DFT results

Formula & Symmetry & Theory & Volume [Å³/atom] & experimental value \\
\hline
palmierite-type Ba$_{3}$Nb$_{2}$O$_{8}$ & - & TM & 17.1 & volume = 17.29 Å³/atom (diffraction) \\
TiWCu & P4/nmm & EAM (force field) & 15.4 & - \\
orthorhombic TiPd martensite & - & PET-OMat-S (machine-learned potential) & 15.7 & TiPd (Pm-3m): volume = 16.08 Å³/atom (diffraction) \\
Cd2SiGeP4 & I-4 & PBEsol & 21.5 & - \\